DFT results

Q: What does PBEsol give for RuO<sub>2</sub> (ruthenium dioxide) [P4<sub>2</sub>/mnm]?
A: The electronic DOS in a window of about ±0.2 eV centered on the Fermi energy is 0.599 states/eV per atom.

Q: What does r2SCAN give for the point defect Ta<sub>Nb</sub> in NbS (niobium monosulfide) [P-6m2] (5.56% Ta)?
A: The length of lattice vector a is 3.297 angstrom, the lattice parameter c is 3.311 angstrom, the ⟨d<sub>NN</sub>⟩ (dopant site, 6-fold coordination) is 2.513 angstrom and the per-atom volume change ΔV/V<sub>0</sub> is -0.076 %.

Q: What does PBEsol give for In<sub>6</sub>Sn [C2/m]?
A: The electronic DOS in a window of about ±0.2 eV centered on the Fermi energy is 0.442 states/eV per atom.

Task: estimate the HSE06 result for Pb substituting for Ga (site 1 of 2) in InGa2Al3As6 [Pm] (1 in 4) (remark: doubtful).
Answer: net μ<sub>spin</sub> per cell 0.245 μB and maximum atom-resolved spin moment 0.018 μB

Task: estimate the GFN1-xTB (tight binding) result for Si<sub>8</sub>GeC<sub>3</sub> [Pm].
Answer: electronic DOS in a window of about ±0.4 eV centered on the Fermi energy 0.278 states/eV per atom

Task: estimate the PBE result for Mg<sub>2</sub>CdZnO<sub>4</sub> [P4mm].
Answer: length of lattice vector a 3.130 angstrom and lattice parameter c 9.011 angstrom

Q: What does PET-OMat-S (machine-learned potential) give for ZrFePdSi<sub>2</sub> [I-4m2]?
A: The enthalpy of formation is -0.68 eV per atom.

Q: What does PBE+D3(BJ) give for a 2D sheet of In<sub>3</sub>Ga<sub>3</sub>Se<sub>2</sub>Te<sub>4</sub> [Cm] (2 layers) (remark: doubtful)?
A: The ionization potential is 5.05 eV.

Task: estimate the LDA result for a (010)-oriented surface of NiSi (nickel monosilicide) [Pmmn] (13.1 Å film) (remark: doubtful: it includes the strain energy of another functional's geometry).
Answer: surface energy per unit area 2.19 J m-2

Q: What does r2SCAN give for the point defect Se<sub>As</sub> (site 5 of 6) in ordered In<sub>0.875</sub>Ga<sub>0.125</sub>As [Pmm2] (1 in 16) (remark: doubtful)?
A: The substitution energy E<sub>sub</sub> is 0.13 eV.

Q: What does r2SCAN give for the point defect Mg<sub>Fe</sub> in HFeSe<sub>2</sub> [Pnnm] (under +0.8% of biaxial strain in the (001) plane (on the ordered crystal's own axes), 25% Mg)?
A: The net μ<sub>spin</sub> per cell is 4.542 μB and the maximum atom-resolved spin moment is 2.257 μB.

Task: estimate the PBE result for Sb substituting for Si in NiSi2 [R-3m] (under -2% of biaxial strain in the (111) plane, 25% Sb).
Answer: length of lattice vector a 3.772 angstrom, lattice parameter c 11.21 angstrom, ⟨d<sub>NN</sub>⟩ (dopant site, 10-fold coordination) 2.929 angstrom and per-atom volume change ΔV/V<sub>0</sub> 16.83 %

Q: What does PBEsol give for a (11-20)-oriented surface of PdNi [R-3m] (6.7 Å film) (remark: doubtful: it includes the strain energy of another functional's geometry)?
A: The surface energy per unit area is 2.02 J m-2.

Task: estimate the PBE+U result for the neutral point defect v<sub>O</sub> in WO<sub>3</sub> (tungsten trioxide) [Pm-3m] (32-atom cell) (remark: doubtful: the moment doesn't fit the electron count, so bands are partly filled on this k-mesh).
Answer: net μ<sub>spin</sub> per cell 0.666 μB and maximum atom-resolved spin moment 0.124 μB

Task: estimate the PBE result for the (111) surface of PtCu3 [Pm-3m] (6.5 Å film).
Answer: surface energy per unit area 1.41 J m-2

Task: estimate the HSE06+D4 result for the neutral point defect In<sub>Lu</sub> in a sheet of LuInAsCl (36-atom cell).
Answer: EA 4.42 eV

Task: estimate the LDA result for Zr<sub>3</sub>Si<sub>3</sub>N<sub>8</sub> [Pm] (remark: doubtful).
Answer: hole effective mass (harmonic mean over directions) 1.448 m_e

Task: estimate the PW91 result for the point defect N<sub>O</sub> in La<sub>2</sub>O<sub>3</sub> (lanthanum oxide) [P6/mmm] (1 in 18) (remark: doubtful).
Answer: theoretical widest DOS gap near the Fermi level E<sub>F</sub> 0.622 eV
Measurements on undoped La2O3 (P-3m1) find a band gap of 5.4 eV (single crystal, optical absorption edge).

Q: What does PBE+D3(BJ) give for a sheet of BiInSb4Te9 [Cm] (1 layer) (remark: doubtful)?
A: The EA is 4.55 eV.

Q: What does WC give for ScIn3O6 [R3] (remark: doubtful)?
A: The hole effective mass (harmonic mean over directions) is 1.931 m_e.

Task: estimate the HSE06 result for a (11-20)-oriented surface of ordered AlP<sub>0.75</sub>As<sub>0.25</sub> [R3m] (9.8 Å film).
Answer: EA 4.43 eV

Q: What does PW91 give for the (001) surface of MgCuO2 [I41/amd] (9.1 Å film) (remark: doubtful: it includes the strain energy of another functional's geometry)?
A: The surface energy per unit area is 0.26 J m-2.

Q: What does r2SCAN give for a (100)-oriented surface of melilite-type La<sub>2</sub>Si<sub>3</sub>N<sub>4</sub>O<sub>3</sub> (11.7 Å film)?
A: The theoretical direct gap E<sub>g</sub>,dir is 2.343 eV.

Q: What does LDA give for ordered InTe<sub>0.5</sub>Se<sub>0.5</sub> [Pmn2<sub>1</sub>] (remark: doubtful: it includes the strain energy of another functional's geometry)?
A: The enthalpy of formation is -0.39 eV per atom.